According to MACE-MPA-0 (machine-learned potential), orthorhombic ScCrH₂ in No. 47 (+1% uniaxial strain parallel to [001]) has a mean atomic volume of 10.5 Å^3/atom. At the DFT (PBEsol) level, tetragonal K₂ZrMoO₆ in No. 123 (at 6 gigapascals) shows a mean atomic volume of 12.7 Å^3/atom. According to DFT (PBEsol), orthorhombic Sr₂HfZrO₆ in No. 25 (at 12 gigapascals) has a mean atomic volume of 13.1 Å^3/atom. Experimentally, unstrained ZrO2 (Pca21) has a volume of 11.28 Å³/atom (diffraction). According to PET-OMAD-S (machine-learned potential), ZrO2 in Pca21 (+2.4% uniaxial strain along [001]) has a mean atomic volume of 11.4 Å^3/atom. At the DFT (PBEsol) level, trigonal Cd₄HgSe₅ in No. 156 (ordered, space group P3m1, 20% unlike pairs) shows a mean atomic volume of 28.4 Å^3/atom. According to optB88-vdW, Sn3Ge2 in R-3m has a mean atomic volume of 26.1 Å^3/atom. According to SevenNet-l3i5 (machine-learned potential), trigonal NbCrCN in No. 156 (+2% equibiaxial strain in (112̄0)) has a mean atomic volume of 10.3 Å^3/atom. According to DFT (PBEsol), tetragonal MoAg in No. 123 (+1.2% equibiaxial strain in (001)) has a mean atomic volume of 15.9 Å^3/atom. According to GFN1-xTB (tight binding), trigonal Sn₂Si in No. 156 has a mean atomic volume of 29.6 Å^3/atom. At the MACE-MPA-0 (machine-learned potential) level, orthorhombic Cu₅NiSn₂ in No. 25 shows a mean atomic volume of 14.1 Å^3/atom. As measured, unstrained AlPO4 (P3221) has a volume of 12.88 Å³/atom (298 K, diffraction). According to CHGNet 0.3.0 (machine-learned potential), berlinite (AlPO4) in P3121 (-1.5% uniaxial strain along [11-20]) has a mean atomic volume of 13.8 Å^3/atom. According to r2SCAN meta-GGA, tetragonal TaTiRu₃Co₃ in No. 99 (-3% equibiaxial strain in (001)) has a mean atomic volume of 12.6 Å^3/atom. At the revTPSS level, PbCdSeTe in R3m (-0.8% uniaxial strain along [0001]) shows a mean atomic volume of 28.1 Å^3/atom. At the DFT (PBEsol) level, orthorhombic Nb₂TeC in No. 44 shows a mean atomic volume of 16.1 Å^3/atom. At the DFT (PBE) level, orthorhombic Mg₁₄SiBi in No. 38 (-1.5% equibiaxial strain in (001)) shows a mean atomic volume of 22.4 Å^3/atom. Measurements on Sn (Fd-3m) at ambient pressure find a volume of 34.19 Å³/atom (diffraction). At the r²SCAN+D3(BJ) level, gray tin (tin) (at 1 gigapascals) shows a mean atomic volume of 34.0 Å^3/atom.